KZnF3 (Pm-3m): theory against experiment

Lattice thermal conductivity at 300 K. Calculations give 3.46 W/(m K) with Boltzmann equation in PET-MAD, on a structure that the potential relaxed and DFT didn't, by the Boltzmann equation in a learned potential. Experiment gives 5.5 W/(m K) (thermal conductivity, 295 K).